Calculated properties

1. Th2IrCl2 (P-3m1, no. 164): HSE06+D3 V/N 27 Å^3/atom
2. BeF2 (I-4): GGA-PBEsol V/N 19 Å^3/atom [measured: BeF2 (P6222): volume = 12.43 Å³/atom (diffraction)]
3. FeCoSi (Pnma, no. 62): r²SCAN V/N 11 Å^3/atom
4. Rb2LuCl5 (C2/m, no. 12): GGA-PBE V/N 35 Å^3/atom
5. Bi2O2IBr (P4/nmm, no. 129): HSE06+D3 V/N 22 Å^3/atom
6. CsCuS (Cmcm): r2SCAN+rVV10 V/N 31 Å^3/atom
7. CoAlCrS4 (Imma, no. 74): r²SCAN V/N 18 Å^3/atom
8. Pd3Ga2 (Pnma, no. 62): GGA-PBE V/N 15 Å^3/atom
9. NaLaFe4P4 (P4/mmm, no. 123), without spin polarization: r2SCAN+rVV10 V/N 15 Å^3/atom
10. LiMgMn2Te4 (I-4, no. 82): r²SCAN V/N 32 Å^3/atom
11. LiAlH4 (P-42c): r²SCAN V/N 14 Å^3/atom [measured: LiAlH4 (P21/c): volume = 11.47 Å³/atom (diffraction)]
12. LiCeCo (Pnma, no. 62): r²SCAN V/N 18 Å^3/atom